orthorhombic In$_{2}$GaP$_{3}$ (space group Imm2, orthorhombic); HSE06@PBE; calculated band gap: 1.63 eV
WMoSe2S2 (space group P3m1); rev-vdW-DF2; calculated band gap: 0.70 eV [experimental value: WMoSe2S2 (alloy, P63/mmc): optical gap = 1.74 eV (nanostructure, UV-Vis absorbance)]
orthorhombic CdHg$_{2}$Te$_{3}$ (010) (space group Imm2, orthorhombic), 20.7 Å thick layer; AM05; calculated band gap: 0.57 eV
PtTe2 (space group P-3m1); GGA-PBE; calculated band gap: 0.00 eV [experimental value: PtTe2 (layered 1T, P-3m1): band gap = 0.5 eV (monolayer, scanning tunneling spectroscopy)]
BeCl2 (space group P-3m1), sheet, 3 layers; rSCAN; calculated band gap: 6.44 eV
orthorhombic ordered Sn$_{0.5}$Ge$_{0.5}$O$_{2}$ (010) (space group Cmmm, orthorhombic), 13.1 Å thick layer; PBE+D3(BJ); calculated band gap: 0.86 eV
MgZnO2 (space group P4/mmm); WC; calculated band gap: 1.65 eV [experimental value: Mg0.5Zn0.5O (alloy): band gap = 4.5 eV (film, metastable solid solution)]
tetragonal ordered Sr$_{0.5}$Ca$_{0.5}$F$_{2}$ (space group P4/mmm, tetragonal); GW (G0W0@PBE); calculated band gap: 10.03 eV
rhombohedral BiSbTe$_{3}$ (space group R3m, rhombohedral); r²SCAN+D4; calculated band gap: 0.25 eV
SnGe3F8 (space group C2); GGA-PBE; calculated band gap: 3.66 eV
BaSnS2 (space group P21/c), (010) surface, 11.9 Å film; AM05; calculated band gap: 1.74 eV [experimental value: bulk BaSnS2 (monoclinic, P21/c): band gap = 2.4 eV]
rhombohedral ordered LiTa$_{0.5}$Nb$_{0.5}$O$_{3}$ (space group R3, rhombohedral); HSE06@PBE; calculated band gap: 5.46 eV
rhombohedral ordered Al$_{0.5}$In$_{0.5}$N (space group R3m, rhombohedral); HSE06@PBE; calculated band gap: 1.91 eV [experimental value: Al0.5In0.5N (alloy, wurtzite, P63mc): optical gap = 2.56 eV (film, sputtered on sapphire, degenerate n-type 10^20-10^21 cm-3, Burstein-Moss shifted)]
beta-gallium sesquioxide (space group C2/m, monoclinic); GGA-PBE; calculated band gap: 2.30 eV [experimental value: band gap = 4.9 eV (direct)]
BaSrPI (space group R3m); HSE06@PBE; calculated band gap: 2.13 eV
calcite (calcium carbonate); HSE06@PBE; calculated band gap: 7.22 eV
protactinium diantimonide, (100) film, ≈9 Å thick, Sb → Pb substitution at the outermost Sb sites; r²SCAN; calculated band gap: 0.00 eV
rhombohedral ordered In$_{0.5}$Ga$_{0.5}$Se (space group R3m, rhombohedral); PBE0@PBE; calculated band gap: 1.52 eV
HfZrTiN3 (space group Imm2), (010) surface, 6.7 Å film; r²SCAN; calculated band gap: 0.00 eV
tetragonal niobium(III) nitride (space group I4$_{1}$md, tetragonal); SCAN; calculated band gap: 0.51 eV [experimental value: NbN (phase not stated): band gap = 0 eV (a metal, no gap)]
triclinic YTaBr$_{7}$Cl (space group P1, triclinic); HSE06@PBE; calculated band gap: 2.82 eV
monoclinic ordered In$_{0.2}$Al$_{0.8}$P$_{0.5}$Sb$_{0.5}$ (space group Cm, monoclinic); r²SCAN; calculated band gap: 0.75 eV
aluminium arsenide (110), 8.1 Å thick layer; PW91; calculated band gap: 1.18 eV [experimental value: bulk AlAs (F-43m): band gap = 2.16 eV (298 K)]
β-plumbous oxide (space group Pbcm, orthorhombic); PBE+D3(BJ); calculated band gap: 1.98 eV [experimental value: band gap = 2.7 eV (β-PbO massicot, orthorhombic)]